At the GGA-PBEsol level, Fr2MoCuI6 in Fm-3m (at 1.5 GPa) (remark: not the ground state) shows a calculated energy band gap of 0.00 eV. According to PET-MAD-S 1.6 (machine-learned potential), V4Pd in I4/mmm, #139 has an elastic modulus C44 of 45.04 GPa and a Voigt-Reuss-Hill Poisson ratio ν_VRH of 0.370. Measurements on unstrained BeO (bromellite (wurtzite type), P63mc) find a refractive index of 1.719 (at 589 nm). Measurements on unstrained BeO (wurtzite, P63mc) find an electronic permittivity of 2.95. According to r²SCAN+D3(BJ), BeO in P42/mnm, #136 (+4.5% biaxial strain in (110), no Poisson relaxation) has a frequency of the lowest Γ-point optical mode (negative values denote imaginary frequencies) of 205.1 1/cm, an average ε∞ of 2.902 and a n∞ (orientational average) of 1.704. At the rMS-RPBEl level, AlAu3 in Pm-3m shows an electronic density of states near the Fermi level (within about 0.2 eV) of 0.317 states/eV per atom and an average electron speed at the Fermi level of 11.06 10⁵ m/s. At the GGA-PBEsol level, Y2ZrScP2 in Immm, #71 (-0.8% (001) biaxial strain) shows a V/N of 19.8 A^3/atom. At the LAK level, delta-AuSn shows an electronic density of states near the Fermi level (within about 0.2 eV) of 0.330 states/eV per atom and an average electron speed at the Fermi level of 11.97 10⁵ m/s. According to rVV10, MnFeTe2 in P-4m2 (remark: doubtful: the cells may be in different spin or electronic states, so their differences needn't come from the stated change; without LO-TO splitting) has a highest optical phonon frequency at Γ of 272 1/cm. At the HSE level, SnGeSeTe in R3m, #160 (under 0.5 GPa) shows a calculated energy band gap of 0.63 eV. At the GGA-PBEsol level, Sc3RhIn3Si2 in P-62m, #189 (remark: without LO-TO splitting) shows a highest optical phonon frequency at Γ of 324 1/cm. Experimentally, CaSi (Cmcm) has a highest zone-centre phonon of 355.9 cm⁻¹ (film, micro-Raman at room temperature). At the SevenNet-0 (machine-learned potential) level, CrB-type CaSi in Cmcm (-3% uniaxial strain along [100]) (remark: without LO-TO splitting) shows a highest optical phonon frequency at Γ of 290 1/cm. According to DFT-LDA, SrAg2GeS4 in I222 (remark: doubtful: the gap is so narrow that the bands may be inverted) has a harmonic mean of the directional hole effective masses of 0.358 m0. According to r²SCAN, NaS in P-1 (on the lattice of NaSe) has a mean distance to the closest neighbouring atom of 2.526 Å and a mean distance between the S site and its first-shell neighbors of 2.156 Å. According to MACE-MPA-0 (machine-learned potential), NiAuIn in Imma, #74 (+2% [010] uniaxial strain) has a strain energy Es of 1.400 meV atom⁻¹ and a σ (uniaxial, tension positive) of 1.191 GPa. According to RS-DDH+SOC, RbK2TlBr4 in P2/m (+3.6% biaxial strain in the (001) plane) has a calculated minimum direct band gap of 5.740 eV. At the MACE-MPA-0 (machine-learned potential) level, BaMgO2 in P4/nmm shows an E_form of -2.69 eV atom⁻¹. At the HSE level, HfNb3C2P2 in P3m1, #156 shows a calculated energy band gap of 0.00 eV. At the HISS level, In3GaAsSb3 in R3m, #160 shows a calculated minimum direct band gap of 0.269 eV. According to HSE, HfZr2SiO8 in P-42m, #111 has a calculated minimum direct band gap of 5.551 eV. At the HSE level, WPtNi2 in I-4m2, #119 shows an E_form of -0.12 eV atom⁻¹. According to AM05, Heusler HfCo2Ga has an electronic density of states near the Fermi level (within about 0.2 eV) of 0.532 states/eV per atom, an average electron speed at the Fermi level of 3.224 10⁵ m/s, a spin polarization near EF of 39.28 % and a maximum site-projected spin moment of 0.517 μB. According to r²SCAN, Sn2SSe in C2/m (remark: doubtful: the cells may differ in a second way, such as a distortion that only some of them made, so their differences needn't come from the stated change) has a maximum zone-centre phonon frequency ω_max of the modelled cell of 191.8 1/cm. At the GGA-PBEsol level, Pd2InF8 in C2/m, #12 shows a V/N of 13.9 A^3/atom. At the RPA@r²SCAN level, Cd2Ni3Si in R-3m, #166 shows an E_form of -0.20 eV atom⁻¹. In the lab, unstrained MgTe (P63mc) shows a volume of 33.00 Å³/atom (diffraction). According to AM05, zinc-blende MgTe (-2% [110] uniaxial strain) has a V/N of 34.2 A^3/atom.